DFT results

crystal, space group, case, measured, functional, result
LiCaScN2, #156, -, -, r²SCAN+rVV10, "lowest optical vibration at Γ 175 cm⁻¹; highest vibration at Γ, with the longitudinal shift 712 cm⁻¹; mean frequency of the polar vibrations 303 cm⁻¹"
NaLuHg2O4, P2/c, -, -, r2SCAN, "highest vibration at Γ, without the longitudinal shift 705 cm⁻¹; frequency of the strongest Raman line 705 cm⁻¹; scattering efficiency of the strongest Raman line above 50 cm⁻¹ 1210.9 10⁻⁹ per cm and steradian; scattering efficiency of all the Raman lines above 50 cm⁻¹, longitudinal ones aside 2026.0 10⁻⁹ per cm and steradian; share of the strongest Raman line in the area of all above 50 cm⁻¹, longitudinal ones aside 60 %"
TaNBr, #59, compare: mixture, -, PBEsol, volume in PBEsol 19.73 Å³ per atom; formation energy in PBEsol -1.082 eV per atom
ordered PdCd0.5Zn0.5, #123, -, -, r2SCAN, magnetic moment 0.0 μB/atom
SeOCl2, #31, -, -, r2SCAN, magnetic moment 0.0 μB/atom
Li7Sr2Pt, #160, -, -, r2SCAN, calculated band gap 0.0 eV
Sr3Zr2O7, #139, -, -, r²SCAN+rVV10, magnetic moment 0.0 μB/atom
LaTiTaO6, #150, -, -, "r²SCAN, of the electrons alone, at long wavelengths", refractive index 2.235; birefringence 0.009
BaSbO3, Fm-3m, -, -, r2SCAN, formation energy -2.2 eV/atom
PtBe, #123, -, -, PBEsol, formation energy -0.8 eV/atom
half-Heusler VRuSb, F-43m, -, -, r2SCAN, "electronic permittivity 26.72; lowest optical vibration at Γ 195 cm⁻¹; highest vibration at Γ, with the longitudinal shift 305 cm⁻¹; mean frequency of the polar vibrations 217 cm⁻¹"
Cs3H2F, #123, -, -, r²SCAN+rVV10, density 4.61 g/cm³; energy above competing phases 22 meV/atom; cohesive energy 2.47 eV/atom
chalcopyrite AgInSe2, -, -, -, r²SCAN+rVV10, "hole mass in the heaviest direction 0.76 mₑ; holes' distance to the next band at their edge 0.18 eV; electrons' least distance to the next band, among the states near their edge 2.24 eV; holes' least distance to the next band, among the states near their edge 0.10 eV"
Ca2InN, #63, -, -, r²SCAN+rVV10, highest plasma frequency 3.96 eV; ratio of the highest to the middle plasma frequency 1.4
BaCuScS3, #63, -, "band gap 2.06 eV (powder, diffuse reflection spectroscopy)", HSE06, calculated band gap 1.8 eV
Y2ScIrCl3, #11, -, -, PBEsol, formation energy -1.7 eV/atom